Computed values

crystal; symmetry; system; functional; result; measured
NiRh3Cd2; R-3m; (01-12) surface, without spin polarization; r2SCAN; work function 4.54 eV; -
strontium nickel tungstate (Sr2NiWO6); I4/m; -; HSE06; theoretical least direct gap 4.33 eV; band gap 3.3 eV (powder, UV-vis diffuse reflectance)
Zn12W11SeO48; C2; -; r²SCANh; theoretical band gap 3.85 eV; -
LiSmS2; I41/amd; -; r2SCAN; formation energy -2.07 eV/atom; -
Er2Te4O11; C2/c; -; r2SCAN; static dielectric constant 22.5; -
ZnAl2GeN4; I-42m; -; HSE06; theoretical least direct gap 4.20 eV; -
Sr2Rh3Cu; R-3m; (10-11) surface; r2SCAN; work function 2.40 eV; -
YAlC; Cmcm; -; r²SCAN+D4; "density 4.36 g/cm³; energy above competing phases 6 meV/atom; states at Fermi level 0.12 per eV per atom"; -